Computed values

- orthorhombic YAu3 in Pmmn: MS2 volume 19 A^3/atom
- alpha-Sm in R-3m: LAK volume 37 A^3/atom; vs measured: volume 33.12 Å³/atom (diffraction)
- L12 TaRh3: SCAN volume 14 A^3/atom; vs measured: volume 14.38 Å³/atom (diffraction)
- monoclinic NiSO4·H2O in C2/c: vdW-DF-cx volume 9 A^3/atom; vs measured: volume 9.53 Å³/atom (diffraction)
- Li2MoO4 in R-3: B3LYP volume 14 A^3/atom; vs measured: volume 13.49 Å³/atom (150 K, diffraction)
- rock-salt vanadium(II) oxide: r²SCAN+D4 volume 10 A^3/atom; vs measured: volume 8.74 Å³/atom (diffraction)
- C14 HfMn2 in P63/mmc: rVV10 volume 14 A^3/atom; vs measured: volume 14.79 Å³/atom (diffraction)
- Ba3Ta2Se9 in P21/c: r²SCANh volume 29 A^3/atom; vs measured: volume 28.37 Å³/atom (273 K, diffraction)
- tetragonal CeC2 in I4/mmm: r²SCAN+rVV10 volume 15 A^3/atom; vs measured: volume 16.21 Å³/atom (diffraction)
- FeB-type thorium monosilicide: vdW-DF3-opt2 volume 24 A^3/atom; vs measured: volume 24.08 Å³/atom (diffraction)
- rock-salt lanthanum monoselenide: r²SCAN+D4 volume 28 A^3/atom; vs measured: volume 27.65 Å³/atom (diffraction)
- LuCd4O(BO3)3 in Cm: r²SCANh volume 12 A^3/atom; vs measured: volume 11.77 Å³/atom (293 K, diffraction)